Calculated properties

- Y2InP (R-3m): r2SCAN+rVV10 field gradient Vzz (P) 0.50 ×10²¹ V/m², field gradient's asymmetry (P) 0.00
- MgPuN2 (C2/m): r2SCAN electron mass (at 7° from a) 8.8 m_e, electron mass (along b) 11 m_e, electron mass (at 7° from the normal to the ab plane) 27 m_e
- CsCdP3O9 (Pnma): r2SCAN shifted to the HSE06 gap refractive index at 589 nm (along a) 1.57, refractive index at 589 nm (along b) 1.56, refractive index at 589 nm (along c) 1.57
- β-titanium trichloride: r2SCAN+U+rVV10 shifted to the HSE06 gap refractive index at long wavelengths 1.95, electronic permittivity 3.81, refractive index at 589 nm 2.02, birefringence at long wavelengths 0.202, birefringence at 589 nm 0.245, onset of direct absorption at 1 per μm 4.01 eV [observed: TiCl3 (P63/mcm): refractive index 1.85 (at 700 nm, optical interference during film growth)]
- ZrCoPt2 (I4/mmm): r2SCAN site moments (Zr) -0.14 μB, site moments (Co) 1.90 μB, site moments (Pt) 0.12 μB
- BaAg2BiS4 (I-42m): r2SCAN+rVV10 plasma frequency 2.53 eV, rms Fermi velocity 5.02 ×10⁵ m/s, resistivity times mean free path 41.2 ×10⁻¹⁶ Ω m², lowest plasma frequency 0.65 eV, highest plasma frequency 3.06 eV, resistivity times mean free path along best axis 28.3 ×10⁻¹⁶ Ω m²
- LaYAg2Bi4 (P4mm): r2SCAN+rVV10 volume 27.0 Å³ per atom
- Na2InVF6 (P1): r2SCAN+U electron density of states mass 21 m_e, effective density of conduction states at 300 K 2.5e+21 per cm³, distance to the next conduction band of its spin 1.46 eV, distance to the conduction bottom of the other spin 1.26 eV, hole mass 4.3 m_e, hole density of states mass 4.4 m_e
- PbYAgF6 (P-31c): r2SCAN energy above hull 123 meV/atom, cohesive energy 4.68 eV/atom, density 5.35 g/cm³, formation energy with spin-orbit coupling -2.955 eV/atom
- CaPd4Pt2 (I4/mmm): r2SCAN states at Fermi level with spin-orbit coupling 0.83 per eV per atom
- Sr3Se2I2 (C2/m): r2SCAN+rVV10 mean Bader charge (Sr) 1.52 e, mean Bader charge (Se) -1.48 e, mean Bader charge (I) -0.80 e
- PtAlTe4 (C2/m): r2SCAN+rVV10 elastic constant (C11) 51.6 GPa, elastic constant (C12) 40.0 GPa, elastic constant (C13) 40.2 GPa, elastic constant (C22) 121 GPa, elastic constant (C23) 27.7 GPa, elastic constant (C33) 103 GPa
- CaMgPt2Al (I-4m2): r2SCAN states at the Fermi level 0.37 per eV per atom
- RuPdIn2 (P4/mmm): r2SCAN states at the Fermi level 0.24 per eV per atom
- rhombohedral perovskite cesium germanium chloride: r2SCAN+rVV10 hole mass (in the ab plane) 0.26 m_e, hole mass (along c) 0.24 m_e
- W3NiRh4 (I4/mmm): r2SCAN electrons per atom (filled shells, W 5d) 4.8, band centre from the Fermi level (filled shells, W 5d) -3.24 eV, electrons per atom (filled shells, Ni 3d) 8.8, band centre from the Fermi level (filled shells, Ni 3d) -1.84 eV, electrons per atom (filled shells, Rh 4d) 8.2, band centre from the Fermi level (filled shells, Rh 4d) -3.40 eV